First-principles data

formula & space group & system & theory & remark & result & experiment \\
\hline
Pt$_8$Ti & - & (100)-oriented film, thickness ≈ 8 Å, Rh substituted for the outermost Pt & DFT-PBEsol & - & work function 4.56 eV & - \\
CsCoF3 & P63/mmc & (11-20) surface, 12.5 Å film & DFT-PBEsol & - & surface energy 0.24 J/m² & - \\
Nb$_{2}$MoReSe$_{8}$ & Pmm2 & - & GFN1-xTB (tight binding) & doubtful: it relaxed to a cell whose proportions differ from the given one's by over 8% & density of states within about 0.4 eV of the Fermi level 0.642 states/eV per atom & - \\
Ir2MgAl & P4/mmm & - & MACE-MPA-0 (machine-learned potential) & - & volume 14.3 Å³ per atom & - \\
Co$_2$CrFe(100) surface & I-4m2, No. 119 & 3.5 Å slab & DFT-r2SCAN & - & work function 4.12 eV & - \\
TaMo7 & R-3m & (10-10) surface, 6.4 Å film & DFT-r2SCAN & - & mean distance to the nearest neighbour 2.613 Å; distance between the film's outermost nuclei 5.038 Å; shortest distance between two atoms 2.525 Å & - \\
Al$_2$Mg & Fddd, No. 70 & Zn$_\text{Al}$ center (next to 8 Al and 4 Mg), 1 of 16 replaced & DFT-r2SCAN & - & density of states within about 0.4 eV of the Fermi level 0.389 states/eV per atom & - \\
CaGeSr & P4/nmm, No. 129 & In$_\text{Ca}$ center, 1 of 8 replaced & rSCAN & doubtful: it includes the strain energy of another functional's geometry & substitution energy 0.55 eV & - \\
alpha-quartz SiO2 & P3221 & - & HSE06@PBE & - & calculated band gap 7.79 eV & band gap 9.0 eV (quartz, approximate) \\
AlCu$_2$Ni & I4/mmm, No. 139 & Ge$_\text{Al}$ center, dopant: Ge, 20% & DFT-r2SCAN & doubtful: the k-mesh, or the interpolation on it, may be too coarse & lattice constant a 3.499 Å; lattice constant c 7.643 Å & - \\
Cu$_2$PdSc$_8$(110) surface & C2/m, No. 12 & 13.4 Å slab & SG4 & doubtful: it includes the strain energy of another functional's geometry & surface energy 1.59 J/m² & - \\
cobalt (Co) & Fm-3m, No. 225 & - & LDA (VWN) & - & density of states within about 0.4 eV of the Fermi level 1.223 states/eV per atom; spin polarisation near the Fermi level -59.43 %; largest spin moment on one atom 1.654 μB & Co (cubic close-packed (fcc), nanocrystalline, Fm-3m): ordered moment 1.8 μB (film, 21.6 nm, for Co, 300 K, SQUID magnetometry) \\